| Crystal | Space group | experiment | Method | Cell volume per atom [Å^3/atom] |
|---|---|---|---|---|
| Ba4InO | I4_1/a, no. 88 | - | r²SCAN | 44.5 |
| Cs2SnF6 | P-3m1, no. 164 | - | r²SCAN | 19.3 |
| CsCl-type AuZn | - | volume = 16.23 Å³/atom (diffraction) | r²SCAN | 15.6 |
| Sc4PdCu2Ag | R-3m, no. 166 | - | r²SCAN | 18.0 |
| Hf4NbAl3 | P4/mmm, no. 123 | - | r²SCAN | 19.0 |
| Ca3Ag5 | P-62m, no. 189 | - | r²SCAN | 23.9 |
| SrLaRhO4 | I4mm, no. 107 | - | r²SCAN | 13.9 |
| TlAgUTe3 | Cmcm | - | r2SCAN+rVV10 | 31.6 |
| C3H9Cl2CuNO2 | P2_1/c, no. 14 | volume = 11.07 Å³/atom (273 K, diffraction) | r2SCAN+rVV10 | 10.5 |
| La8Pt5Au | I-4, no. 82 | - | r²SCAN | 27.7 |
| Ta2MoAu | P4/mmm, no. 123 | - | r²SCAN | 17.1 |
| NiPdPtCu | P4mm, no. 99 | - | r²SCAN | 13.2 |